First-principles data

rock-salt ZnO in Fm-3m, +3% shear strain between [110] and [001] by PBE+D3(BJ) → theoretical min. direct gap 2.106 eV; vs lab value: unstrained ZnO (adamantine, P63mc): band gap 3.3 eV (300 K)
GeSi3C3Sn in Cm by PBE (remark: doubtful: it includes the strain energy of another functional's geometry) → E_f 0.49 eV/atom
Mo3ReS5Se3 in P3m1 by r2SCAN+D3(BJ)-ATM → net magnetization 0.06 μB per atom
Sc2InAlN4 in C2/m by PET-OMat-S (machine-learned potential) → bulk modulus 193 GPa
YInN2 in P4/nmm, #129 by r2SCAN → theoretical min. direct gap 1.248 eV
ZrPtS2Se2, freestanding sheet, uniaxially strained in-plane by +3%, normal to a shortest lattice vector by GFN1-xTB (tight binding) (remark: doubtful) → conduction-band effective mass 0.62 m_e
ordered Zr0.25Ti0.75O2 in Cmmm, #65, under biaxial strain of -1.6% in the (010) plane by GFN1-xTB (tight binding) → hole conductivity effective mass (directional harmonic mean) 0.914 m_e, elastic strain energy 6.530 meV atom⁻¹, average in-plane normal stress (+ tensile, − compressive) -6.966 GPa
O3-NaCrO2 in R-3m by PBEsol → mass density 4.364 g cm⁻³, mean nearest-neighbour distance 2.095 Å, a 2.989 Å, unit cell dimension c 15.79 Å, average of the 6 shortest interatomic distances from the Cr site 2.008 Å; vs lab value: a = 2.96, c = 15.9 Å (CsCl2I type)
spinel LiTi2O4 in Fd-3m, #227, under biaxial strain of -0.75% in the (001) plane by MACE-MPA-0 (machine-learned potential) → mean atomic volume 10.7 Å³ per atom; vs lab value: unstrained LiTi2O4 (Fd-3m): volume 10.55 Å³/atom (diffraction)
V2CoNiSi8 in R3m, #160, +2% biaxial strain parallel to (0001), zero out-of-plane strain by PET-MAD-S 1.6 (machine-learned potential) → elastic strain energy 10.52 meV atom⁻¹, average in-plane normal stress (+ tensile, − compressive) 5.785 GPa
GaAlNP in P3m1, #156, under biaxial strain of -0.8% in the (0001) plane by PBE → out-of-plane strain normal to (0001) 0.356 %
Rb2KInF6 in Fm-3m, #225 by AM05 → hole conductivity effective mass (directional harmonic mean) 2.161 m_e
Sn2TiZrO6 in P4/mmm, #123 by r2SCAN → conduction-band effective mass 0.26 m_e
KNaTa2O6 in P4/mmm, #123, under biaxial strain of -2.4% in the (110) plane by PBE → a 3.991 Å, unit cell dimension c 7.814 Å, mass density 6.943 g cm⁻³, mean nearest-neighbour distance 2.129 Å, shortest O–neighbor distance in the first coordination shell 1.936 Å, largest O–ligand distance in the first coordination shell 1.996 Å
ordered Hf0.5Ti0.5Si2 in Amm2, #38 by PW91 (remark: doubtful: it includes the strain energy of another functional's geometry) → E_f -0.51 eV/atom
SrAl2PbO6 in P4/mmm, #123, pressure: 4 GPa by PBEsol → a 3.752 Å, unit cell dimension c 7.443 Å, mass density 7.048 g cm⁻³, mean nearest-neighbour distance 2.020 Å, shortest Pb–neighbor distance in the first coordination shell 2.597 Å, largest Pb–ligand distance in the first coordination shell 2.653 Å
RuSi in P4/nmm, #129 by PET-OMAD-S (machine-learned potential) → E_f -0.53 eV/atom; vs lab value: RuSi (phase not stated): formation enthalpy -84.5 kJ/mol (298 K)
GeSiC2 in P-4m2 by PBE → static dielectric constant ε_0 10.8
Ba2ZrPbO6 in Fm-3m, #225 by MACE-MPA-0 (machine-learned potential) (remark: without LO-TO splitting) → top zone-centre optical mode 712 cm-1
rock-salt TiC in Fm-3m, +3% biaxial strain in the (111) plane by PET-OMat-S (machine-learned potential) → elastic strain energy 26.52 meV atom⁻¹, average in-plane normal stress (+ tensile, − compressive) 13.78 GPa
Li2MnTa3O8 in R3m, #160 by PBE (remark: doubtful: it includes the strain energy of another functional's geometry) → E_f -2.29 eV/atom
ZrPtSi2 in Pmn21, #31, under biaxial strain of -1.2% in the (010) plane by PBE → a 4.042 Å, unit-cell parameter b 5.899 Å, unit cell dimension c 5.285 Å, mass density 9.024 g cm⁻³, mean nearest-neighbour distance 2.585 Å, shortest Zr–neighbor distance in the first coordination shell 2.761 Å
YCl3, freestanding sheet by PBE0@PBE → ionization potential 9.76 eV
MnFeNi6 in P4/mmm, #123 by PBE → a 3.559 Å, unit cell dimension c 7.110 Å, mass density 8.538 g cm⁻³, mean nearest-neighbour distance 2.500 Å, shortest Mn–neighbor distance in the first coordination shell 2.516 Å, largest Mn–ligand distance in the first coordination shell 2.536 Å